First-principles data

N2 Si1 Ti4 (Cmcm, orthorhombic)
functional: GGA-PBEsol
average DOS within approximately ±0.4 eV of the Fermi level: 0.504 states/eV per atom

Ir3 Mg2 Sb1(10-10) (P-3m1, trigonal), 15.3 Å slab
functional: rev-vdW-DF2
work function Φ: 4.51 eV

2H-molybdenum(IV) selenide
functional: r2SCAN+rVV10
unit-cell edge length a: 3.305 angstrom
c: 13.10 angstrom
experiment: a = 3.289, c = 12.96 Å (2H hexagonal, single crystal, single-crystal XRD)

Se1 Te1 Tl1 Y1(11-20) (P-6m2, hexagonal), 10.5 Å slab
functional: GGA-PBEsol
ionization energy: 4.33 eV

Cr3Fe (R-3m), (0001) surface, 4.8 Å film
functional: GGA-PBEsol
work function Φ: 4.28 eV

Mg2 S6 Se1 Zn5 (R3m, rhombohedral), Al_Zn center (site 5 of 5), 1 in every 15 substituted
functional: GGA-PBEsol
substitution energy: 1.05 eV

Ge1 Sb1 Te3 (P21/m, monoclinic)
functional: rev-vdW-DF2
average DOS within approximately ±0.4 eV of the Fermi level: 0.515 states/eV per atom

Ba1 Ga4 Pt2 Rh1(10-10) (R-3m, rhombohedral), 6.1 Å slab
functional: r²SCAN
average nearest-neighbor distance ⟨d_NN⟩: 2.588 angstrom
slab thickness between the outermost nuclei: 5.431 angstrom
shortest interatomic distance d_min: 2.417 angstrom